Simulation summary

B$_{2}$GaN$_{3}$ in #155 by r2SCAN+D3(BJ) -> crystal density 3.428 g/cm^3, average nearest-neighbor distance 1.532 Å, lattice parameter a 4.710 Å, lattice constant c 20.17 Å, average of the 3 shortest interatomic distances from the Ga site 1.737 Å
zinc-blende gallium(III) antimonide by PBE+SOC -> E$_{f}$ -0.2 eV/atom [lab value: formation enthalpy -45.91 kJ/mol (298 K, tin solution calorimetry)]
O$_{2}$SnZn in #99 by LDA -> electron effective mass 0.34 m_e
HfMo$_{2}$N$_{6}$Ti$_{2}$Zr in #6, -2% biaxial strain in the (001) plane by PBE -> N(E) within ~0.4 eV of E$_{F}$ 0.355 states/eV per atom, energy relative to the unstrained structure 11.98 meV/atom, average in-plane stress (tensile positive) -8.980 GPa
ScAlO$_{3}$ (scandium orthoaluminate) in #12, -0.75% uniaxial strain along [100] by PET-OMat-S+D3(BJ) (machine-learned potential) -> energy relative to the unstrained structure 0.373 meV/atom, axial stress under uniaxial loading (tensile positive) -1.390 GPa
CsCl-type thallium monobromide in #221 by r2SCAN -> electron effective mass 0.22 m_e [lab value: electron mass 0.525 m_e (CsCl structure, polaron mass, R point)]
4H-zinc monosulfide, -3% biaxial strain in the (0001) plane by PBE (remark: without LO-TO splitting) -> highest optical phonon frequency at Γ 338 1/cm [lab value: unstrained ZnS (F-43m): highest zone-centre phonon 277.5 cm⁻¹ (16 K, Raman scattering)]
CuO$_{4}$Sn$_{3}$ in #99, at 1.5 GPa by rev-vdW-DF2 -> calculated VBM–CBM gap 0.0 eV
NaCrAsO4 in P-1 by PBE+U -> lattice parameter a 4.874 Å, b lattice parameter 5.389 Å, lattice constant c 9.152 Å
TiO$_{2}$ (titanium(IV) oxide) in #137, on the lattice of ZrO2 by PBE0 -> calculated VBM–CBM gap 3.9 eV [lab value: unstrained TiO2 (phase not stated): band gap 3.0 eV (298 K)]
CMo$_{2}$N$_{2}$Nb in #187 by PBEsol -> lattice parameter a 2.895 Å, lattice constant c 8.446 Å, crystal density 8.797 g/cm^3, average nearest-neighbor distance 2.179 Å, shortest bond length from Mo to its first coordination sphere 2.173 Å, longest Mo–X distance (X = first-shell neighbor) 2.175 Å
WMo3Se8 in P-6m2, +1.5% shear strain between [0001] and [11-20] by GFN1-xTB (tight binding) -> energy relative to the unstrained structure 0.105 meV/atom, shearing stress 0.122 GPa
AlB3N4 in Imm2, at 4 GPa by PET-OMAD-S+D3(BJ) (machine-learned potential) -> average volume per atom 9 Å3/atom
CdSb (cadmium monoantimonide) in #61, -1% biaxial strain in the (010) plane by PBE -> average in-plane stress (tensile positive) -0.644 GPa
Ta$_{2}$O$_{5}$ (ditantalum pentoxide) in #25, -1.5% uniaxial strain along [100], other dimensions held by PBE -> hole effective mass (harmonic mean over directions) 1.926 m_e, energy relative to the unstrained structure 5.268 meV/atom, axial stress under uniaxial loading (tensile positive) -8.313 GPa
Pb$_{2}$Pd in #140, at 1.5 GPa by PBEsol -> average volume per atom 23 Å3/atom [lab value: Pb2Pd (I4/mcm) at ambient pressure: volume 22.95 Å³/atom (diffraction)]
CoPd in #12 by PBE -> net spin moment 1.1 μ_B/atom [lab value: CoPd (alloy, Fm-3m): saturation moment per atom 1.165 μB (magnetic induction)]
AgMo in #65 by r2SCAN (remark: doubtful) -> average band velocity magnitude at E$_{F}$ 5.390 10⁵ m/s
HfS$_{7}$SeSn$_{3}$ in #156 by PBE+D3(BJ) -> E$_{f}$ -0.8 eV/atom
InO$_{3}$Sc in #194, +0.75% biaxial strain in the (0001) plane by PBEsol -> average volume per atom 13 Å3/atom
NiGe in F-43m by LDA -> E$_{f}$ 0.4 eV/atom
cubic BaTiO3 in Pm-3m, -2% biaxial strain in the (111) plane by MACE-MPA-0+D3(BJ) (machine-learned potential) -> energy relative to the unstrained structure 13.19 meV/atom, average in-plane stress (tensile positive) -8.492 GPa
HfSi$_{4}$Ti$_{3}$ in #6 by PBE -> N(E) within ~0.2 eV of E$_{F}$ 0.300 states/eV per atom
InGaAlAs3 in P3m1 by r2SCAN -> electron effective mass 0.06 m_e
Y2CaSe4 in Fd-3m by MACE-MPA-0 (machine-learned potential) -> average volume per atom 31 Å3/atom
Al$_{5}$As$_{3}$GaP$_{3}$ in #156 by HSE06 -> calculated VBM–CBM gap 1.9 eV
AlGa$_{2}$Sb$_{3}$ in #44, +3% uniaxial strain along [100], other dimensions held by MACE-MPA-0 (machine-learned potential) -> energy relative to the unstrained structure 7.300 meV/atom, axial stress under uniaxial loading (tensile positive) 2.540 GPa
S$_{2}$SnZn in #166 by PET-OMat-S (machine-learned potential) (remark: without LO-TO splitting) -> highest optical phonon frequency at Γ 242 1/cm
HfS$_{2}$Se$_{2}$Sn in #156, +3% biaxial strain in the (0001) plane by LDA -> calculated lowest direct bandgap 1.139 eV
CaO$_{12}$PbSb$_{4}$ in #162 by PBEsol -> average volume per atom 14 Å3/atom
1T-tantalum disulphide by LDA -> N(E) within ~0.2 eV of E$_{F}$ 0.470 states/eV per atom, average band velocity magnitude at E$_{F}$ 5.554 10⁵ m/s
Bi$_{2}$Cs$_{3}$ in #15 by PBE -> N(E) within ~0.2 eV of E$_{F}$ 1.180 states/eV per atom